Computed values

HSEsol run on BaSrTi2O6 (Pmm2) finished: calculated lowest direct band-gap energy E_dir = 3.736 eV; vs experiment: BaSrTi2O6 (alloy, Pm-3m): smallest direct gap 3.96 eV (film, optical transmittance)
rev-vdW-DF2 run on Cu3GeO4 (Cm) finished: average distance from the Cu site to its 4 nearest neighbors = 2.017 Å
DFT (PBE) run on cobalt disilicide (CoSi2) (I4/mmm) finished: density of electronic states g(E) within roughly 0.2 eV on either side of the Fermi level = 0.368 states/eV per atom, average Fermi velocity = 5.689 10⁵ m/s, structural energy difference relative to the Cmce form = 317.0 meV/atom
DFT-LDA run on r-boron nitride finished: modulus of rigidity (Hill average) = 98.67 GPa, Young's modulus (Voigt–Reuss–Hill average) = 240.8 GPa, elastic modulus C11 = 924.9 GPa, elastic modulus C12 = 220.0 GPa, elastic modulus C13 = 0.83 GPa; vs experiment: BN (cubic, F-43m): shear modulus 405 GPa (polycrystal, 298 K); BN (hexagonal, P63/mmc): Young's modulus 85.22 GPa (ceramic, 297 K, hot-pressed, 97% BN, parallel to molding pressure)
DFT (PBEsol) run on ilmenite-type zinc metasilicate (R-3) finished: B_0 = 204 GPa; vs experiment: bulk modulus 216 GPa (powder, static compression to 12 GPa)
r2SCAN meta-GGA run on ordered W0.5Mo0.5O3, atomically thin sheet, +2.4% uniaxial strain along the shortest lattice vector, other dimensions fixed (remark: doubtful) finished: electron affinity (EA) = 7.05 eV
HSE06@PBE run on ordered Mg0.2Zn0.8O (Cm), +0.5% biaxial strain parallel to (100) finished: calculated band gap = 2.89 eV; vs experiment: Mg0.2Zn0.8O (wurtzite, P63mc): band gap 3.58 eV (film, 300 K, UV-Vis transmittance and reflectance)
SCAN run on palladium monogermanide (PdGe) (P63/mmc), initial structure: NiAs type (remark: doubtful: it includes the strain energy of another functional's geometry) finished: heat of formation = -0.42 eV/atom
r2SCAN meta-GGA run on C40 vanadium disilicide, -0.8% strain applied along the [11-20] axis finished: density of electronic states g(E) within roughly 0.2 eV on either side of the Fermi level = 0.546 states/eV per atom, energy relative to the unstrained structure = 1.038 meV/atom, σ (uniaxial, tension positive) = -3.155 GPa
PBE+D3 run on Li5SbO5 (C2/m), +3% strain applied along the [001] axis (remark: doubtful) finished: reciprocal of the direction-averaged inverse hole effective mass = 2.114 m_e
MACE-MPA-0 (machine-learned potential) run on Pt3Fe (P4/mmm), +1.2% biaxial strain in the (001) plane finished: atomic volume = 15.1 A^3/atom; vs experiment: unstrained Pt3Fe (Pm-3m): volume 14.42 Å³/atom (diffraction)
DFT (PBE) run on B2 AuMg (Pm-3m) finished: atomic volume = 18.2 A^3/atom; vs experiment: volume 17.48 Å³/atom (diffraction)
DFT (PBEsol) run on RbScH4 (I-4m2), on the lattice of RbAlH4 finished: calculated lowest direct band-gap energy E_dir = 1.891 eV
DFT (PBE) run on sodium manganese dioxide (NaMnO2) (P-1), -2% biaxial strain parallel to (001) finished: highest spin magnetic moment among all atomic sites = 3.750 Bohr magnetons; vs experiment: unstrained NaMnO2 (P-1): ordered moment 2.92 μB (for Mn, neutron powder diffraction)
DFT (PBE) run on HfSi2O6 (C222) finished: m_e* = 0.58 m_e
DFT (PBEsol) run on MgSnCSe (R3m), -0.8% strain applied along the [11-20] axis finished: energy relative to the unstrained structure = 0.283 meV/atom, σ (uniaxial, tension positive) = -0.532 GPa
DFT (PBEsol) run on Pb2TiSnO6 (Pmm2), +0.75% biaxial strain parallel to (001) finished: m_e* = 0.57 m_e
DFT (PBE) run on Ba4CaZr5O15 (Cmmm), +2% uniaxial strain along [001], other dimensions held finished: ⟨d_NN⟩ = 2.275 Å, shortest Ba–neighbor distance in the first coordination shell = 2.936 Å, maximum first-shell bond length around barium = 3.104 Å
HSEsol run on CsRbMnHgF6 (I-4m2) finished: calculated band gap = 1.68 eV
HSE06 hybrid DFT run on InScO3 (R3c) finished: calculated band gap = 4.42 eV
r2SCAN+rVV10 run on Cu5Co3 (Im-3m) finished: density of electronic states g(E) within roughly 0.2 eV on either side of the Fermi level = 0.621 states/eV per atom, spin polarisation in the vicinity of the Fermi level = -49.17 %, highest spin magnetic moment among all atomic sites = 1.891 Bohr magnetons
SevenNet-0+D3(BJ) (machine-learned potential) run on ScPb2TaO6 (Amm2) finished: B_0 = 112 GPa
PBE+D3(BJ) run on ZrSn3S8 (C2/m) finished: heat of formation = -0.78 eV/atom
DFT (PBE) run on Ru2P3 (P63/mmc) finished: heat of formation = -0.09 eV/atom
DFT (PBEsol) run on 4H-ZnS (P63mc), started as P63mc (form 2) finished: calculated lowest direct band-gap energy E_dir = 2.122 eV; vs experiment: band gap 3.85 eV (4H)
DFT (PBE) run on Al5NP4 (Imm2) finished: maximum first-shell bond length around nitrogen = 2.116 Å
r2SCAN meta-GGA run on ordered Sn0.4Si0.1Ge0.5 (Imm2), -1.5% biaxial strain parallel to (001) finished: maximum first-shell bond length around tin = 2.767 Å, strain perpendicular to the (001) plane = 1.217 %
DFT (PBEsol) run on AlAg (Pm-3m) finished: atomic volume = 16.2 A^3/atom; vs experiment: AlAg (R-3m): volume 17.18 Å³/atom (diffraction)
WC run on IrPt2 (Immm), +3% biaxial strain parallel to (001) finished: average Fermi velocity = 3.345 10⁵ m/s
HSE06@PBE run on K2TaSbO6 (Fm-3m), external pressure of 9 GPa finished: calculated band gap = 4.72 eV
DFT-LDA run on hafnium germanate (HfGeO4) (I-4m2) finished: B_0 = 201 GPa; vs experiment: HfGeO4 (I41/a): bulk modulus 242 GPa
GFN1-xTB (tight binding) run on WC-type zirconium monosulfide finished: density of electronic states g(E) within roughly 0.2 eV on either side of the Fermi level = 1.407 states/eV per atom, average Fermi velocity = 0.656 10⁵ m/s